Computed values

tetragonal CuCmOTe [P4/nmm, no. 129] by r²SCAN → volume 19.3 Å³/atom
monoclinic Ag2Ca2F7 [C2/m, no. 12] by r²SCAN → volume 14.9 Å³/atom
orthorhombic OsFr3H7 [Fmm2, no. 42] by r²SCAN → volume 18.9 Å³/atom
C6H8CoO4 [P2/c] by r2SCAN+rVV10 → volume 9.0 Å³/atom [expt.: volume 9.47 Å³/atom (295 K, diffraction)]
monoclinic TaOBr2Cl [C2/m, no. 12] by r2SCAN+rVV10 → volume 24.7 Å³/atom
tetragonal Ag2YBa [P4/mmm, no. 123] by r²SCAN → volume 28.3 Å³/atom
Cs2CuPu3O12 [C2/m] by r²SCAN → volume 17.1 Å³/atom
hexagonal Y3NaSiS7 [P63, no. 173] by r²SCAN → volume 20.5 Å³/atom [expt.: volume 19.64 Å³/atom (diffraction)]
triclinic C12H20N6O2 [P-1, no. 2] by r2SCAN+rVV10 → volume 8.1 Å³/atom [expt.: volume 8.45 Å³/atom (101 K, diffraction)]
rhombohedral In2SrP2 [R-3m, no. 166] by r2SCAN+rVV10 → volume 26.1 Å³/atom [expt.: In2SrP2 (P63/mmc): volume 25.86 Å³/atom (90 K, diffraction)]
orthorhombic MnCuTl2S4 [Fddd, no. 70] by r²SCAN → volume 24.3 Å³/atom
orthorhombic In3NiMgLa [Pmma, no. 51] by r²SCAN → volume 22.2 Å³/atom